Within HISS, the (1 0 0) facet of Al4 Ti2 Y1 (I4/mmm) (slab thickness = 10.3 Å) is found to have a theoretical band gap of 0.0 eV.
Within HISS, Hf2TaSe3Te3 (Cm) is found to have a theoretical band gap of 0.0 eV.
Within WC, the (1 0 0) facet of As5 Ga1 In4 (I-4) (slab thickness = 14.2 Å) is found to have a theoretical band gap of 0.8 eV. Experiment gives In0.8Ga0.2As (alloy, zinc blende, F-43m) a band gap of 0.52 eV (film, 300 K, photoluminescence).
Within r2SCAN meta-GGA, Al2InSi3C3N3 (P31m) is found to have a theoretical band gap of 3.4 eV.
A slab cut parallel to the (111) plane of Sr1 Tl3 (thickness ≈ 8 Å, La substituted for the outermost Sr) was studied in HSEsol, where its theoretical band gap equals 0.0 eV.
Within HSE06 hybrid DFT, Si1 Y2 Zn1 (C2/m) is found to have a theoretical band gap of 0.0 eV.
The (010) surface of Sc2Zr2O7 (C2/m) (4.4 Å film) was studied in HSE12, where its theoretical band gap equals 5.5 eV.
The (010) surface of AlNbO4 (C2/c) (10.1 Å film) was studied in DFT-LDA, where its theoretical band gap equals 2.9 eV.
The (110) surface of Y4CoPd (C2/c) (12.7 Å film) was studied in r2SCAN+rVV10, where its theoretical band gap equals 0.0 eV.
Within HISS, Ag1 Mg4 Pd5 Pt2 (C2/m) is found to have a theoretical band gap of 0.0 eV.
Ca2 O6 Sc1 Ta1 (Fm-3m) was studied in HSE06 hybrid DFT, where its theoretical band gap equals 4.8 eV.
Within DFT-LDA, the (10-10) facet of Al6 Fe1 Ga2 (P-62m) (slab thickness = 6.1 Å) is found to have a theoretical band gap of 0.0 eV.
Within HSE06 hybrid DFT, the (1 1 0) facet of Hf1 Mo1 O4 (I41/amd) (slab thickness = 7.0 Å) (remark: doubtful: two programs disagree under PBEsol) is found to have a theoretical band gap of 2.6 eV.
Within HSE03, Cu4 S3 Se1 Sn2 Te4 Zn2 (Cm) is found to have a theoretical band gap of 0.2 eV.
Within rVV10, a nanosheet of Br6 Li2 Re1 (P-31m) (2-layer slab) (remark: not the ground state) is found to have a theoretical band gap of 0.9 eV.
The (11-20) surface of MoRhCo2 (P3m1) (6.6 Å film) was studied in r2SCAN meta-GGA, where its theoretical band gap equals 0.0 eV.
Within OFR2, Al1 As1 Zr4 (P4/mcc) is found to have a theoretical band gap of 0.0 eV.
Within GGA-PBEsol, Cu6 Mn1 Pt2 (C2/m) (remark: not the ground state) is found to have a theoretical band gap of 0.0 eV.
Within DFT-LDA, the (11-20) facet of Ca1 O6 Ru2 (P-31m) (slab thickness = 10.4 Å) is found to have a theoretical band gap of 0.2 eV.
Within rSCAN, the (1 1 0) facet of Al2 Ge1 S1 (I-42d) (slab thickness = 9.9 Å) is found to have a theoretical band gap of 0.7 eV.
Within HSE12s, Ca2 Ga1 Ir1 Rh1 (C2) is found to have a theoretical band gap of 0.0 eV.
SrY2O4 (strontium yttrium oxide) (Fd-3m) was studied in DD-r2SCANH, where its theoretical band gap equals 6.5 eV. In the lab, SrY2O4 (Pnma) shows a band gap of 6.1 eV (vacuum-ultraviolet reflectance).
Within HSE06 hybrid DFT, the (0 1 0) facet of Bi1 Mo1 Ti4 (C2/m) (slab thickness = 6.8 Å) is found to have a theoretical band gap of 0.0 eV.
Within DFT-LDA, ZrS2 (zirconium disulfide) (P21/m) is found to have a theoretical band gap of 0.9 eV. In the lab, ZrS2 (P-3m1) shows a band gap of 1.68 eV (n-type).
Within DFT-LDA, the (0 1 0) facet of Hg1 Na1 Se1 (C2/m) (slab thickness = 8.0 Å) is found to have a theoretical band gap of 1.7 eV.
Within HSE06 hybrid DFT, the (100) surface of Sc4Ge2O (I4/mmm) (10.3 Å film) is found to have a theoretical band gap of 0.0 eV.
A (001) film of SrNi2In2 (about 10 Å thick (on the ordered crystal's own axes)) was studied in HISS+SOC, where its theoretical band gap equals 0.0 eV.
Mo6 Nb5 Ta1 (Immm) was studied in HSE06 hybrid DFT, where its theoretical band gap equals 0.0 eV.
Within GGA-PBEsol, Ge1 N1 Ti2 (R-3m) is found to have a theoretical band gap of 0.0 eV.
Ge1 O4 Ti1 (Cmmm) was studied in HSE06 hybrid DFT, where its theoretical band gap equals 2.9 eV.
The (0 1 0) facet of N5 Nb3 Ti2 (C2/m) (slab thickness = 8.6 Å) was studied in HSEsol, where its theoretical band gap equals 0.0 eV.
Within DFT-LDA, a nanosheet of 12H-cadmium iodide (P-3m1) (2-layer slab) is found to have a theoretical band gap of 2.2 eV. Measurements on bulk CdI2 (phase not stated) find a band gap of 3.5 eV.